rhombohedral BaScAl2O6 (space group R-3); r2SCAN; D_calc 3.884 g/cm³; ⟨dNN⟩ 1.983 Å; lattice parameter a 5.124 Å; c 18.74 Å; average distance from the Al site to its 3 nearest neighbors 1.882 Å
Mo2S2SeTe, sheet; HSE06; calculated energy gap 1.9 eV
trigonal W3S2Se4 (space group P3m1), +1.5% uniaxial deformation along [11-20], cell otherwise fixed; GFN1-xTB (tight binding) (remark: doubtful: it relaxed to a cell whose proportions differ from the given one's by over 8%); hole eff. mass (directional harmonic avg.) 0.917 mₑ; E(ε) − E(0) 2.375 meV atom⁻¹; axial stress under uniaxial loading (tensile positive) 2.639 GPa
CsPbGeO3F (space group P-6m2); SevenNet-l3i5 (machine-learned potential); volume 22 Å3/atom
monoclinic Sn6H18F2N2Pd (space group C2/m); r²SCAN+rVV10; formation energy per atom 0.0 eV/atom
rhombohedral YAgSTe (space group R-3m); r²SCAN+rVV10; calculated Eg^dir 2.242 eV
hexagonal Zr6GaP2 (space group P-62m), under biaxial strain of -1.5% in the (0001) plane; PBEsol; volume 18 Å3/atom
orthorhombic IrCo5Ag2 (space group Amm2); PBEsol; volume 13 Å3/atom
L12 Fe3Ga (space group Pm-3m), -2.25% uniaxial strain parallel to [111]; MN15-L; magnetization M 1.9 μB per atom
orthorhombic AgH2OCl (space group Pmma), under biaxial strain of -1% in the (001) plane; PBEsol; calculated Eg^dir 1.431 eV
monoclinic LuS2 (space group C2/m); WC; volume 21 Å3/atom
monoclinic AcLaTl2Te3Se (space group C2/m), under biaxial strain of +0.5% in the (001) plane; HSE06; calculated Eg^dir 2.052 eV; hole eff. mass (directional harmonic avg.) 0.287 mₑ; E(ε) − E(0) 0.287 meV atom⁻¹; half-trace of the in-plane stress tensor (compression negative) 0.241 GPa
cubic CaCu (space group Pm-3m), in the CaZn lattice; r2SCAN; bulk modulus B 27 GPa
trigonal TaWSn2S8 (space group P3m1), in the TaWV2S8 lattice; LDA; average DOS within approximately ±0.4 eV of the Fermi level 0.309 states/eV per atom
monoclinic ScAu6Zn (space group Cm); r2SCAN (remark: doubtful: it includes the strain energy of another functional's geometry); configurational energy (P4/mmm ordering taken as zero) 0.140 meV atom⁻¹
monoclinic Ni7Cu2 (space group C2/m); MACE-MPA-0 (machine-learned potential); bulk modulus B 183 GPa
monoclinic FrK2AgAu2Sb2 (space group C2/m); r2SCAN; volume 33 Å3/atom
trigonal Sn3SeTe2 (space group P-3m1); M08-SO; calculated energy gap 1.8 eV
monoclinic Li2CdSiSe3Te (space group Cm); MACE-MPA-0 (machine-learned potential); lowest zone-center optical phonon frequency (negative if imaginary) 45.37 cm-1
cubic Ag3BiO4 (space group P-43m); r²SCAN+D3(BJ); calculated energy gap 0.0 eV
rhombohedral Pb3SnHgTe5 (space group R3m); HSE06; calculated Eg^dir 0.811 eV
tetragonal FeNi3 (space group I4/mmm); HSE06; magnetization M 1.4 μB per atom; vs experimental value: FeNi3 (Pm-3m): saturation moment per atom 1.183 μB (magnetic induction)
Na2BaSrB2O6 (space group Cm), -2% biaxial strain in the (100) plane; r2SCAN; calculated energy gap 4.5 eV
orthorhombic HfTi2Ga4 (space group Immm), pressurized to 4 GPa; vdW-DF; average DOS within approximately ±0.2 eV of the Fermi level 0.464 states/eV per atom
tetragonal TiS2 (space group P4_2/nmc); HSE06+D3(BJ); calculated energy gap 1.8 eV; vs experimental value: TiS2 (P-3m1): band gap 0.3 eV (give or take 0.1, an indirect gap, at an unstated temperature, by angle-resolved photoemission, on a nearly stoichiometric sample)
In3Ga2PAs4 (space group Cm); r2SCAN; lattice parameter a 13.80 Å; lattice parameter b 4.160 Å; c 10.20 Å; D_calc 5.297 g/cm³; ⟨dNN⟩ 2.478 Å; conventional unit cell angle β 119.3 °
Rh5Ag3 (space group Pmm2), on the lattice of Co5Ag3; OFR2; average DOS within approximately ±0.2 eV of the Fermi level 1.214 states/eV per atom
tetragonal Hf3FeCo2 (space group P4/mmm); PBEsol; average DOS within approximately ±0.2 eV of the Fermi level 0.868 states/eV per atom; spin polarization around the Fermi energy 8.28 %; largest atomic spin magnetic moment 0.565 μB
CuSnAgIn (space group Pmm2); SevenNet-0 (machine-learned potential); formation energy per atom 0.1 eV/atom
KMnCl3 (space group Pm-3m); GW (G₀W₀@HSE06) (remark: doubtful: the step to a band edge, which was taken from another method's bands, may not hold here); calculated energy gap 6.6 eV
monoclinic ordered Sr0.5Ca0.5PdAl2Si (space group C2), under biaxial strain of -1.2% in the (100) plane; HSE06; volume 19 Å3/atom
cubic La6YSe8 (space group Fm-3m); HSE06; lowest zone-center optical phonon frequency (negative if imaginary) 66.69 cm-1